| Compound | Space group | experimental value | Functional | Result |
|---|---|---|---|---|
| Ga3Ru | P42/mnm, tetragonal | volume = 17.56 Å³/atom (diffraction) | PET-OMAD-S (machine-learned potential) | atomic volume 17.3 Å³/atom |
| 1T-NbTe2 | P-3m1 | NbTe2 (C2/m): band gap = 0 eV (a metal, no gap) | optB88-vdW | calculated energy gap 0.00 eV |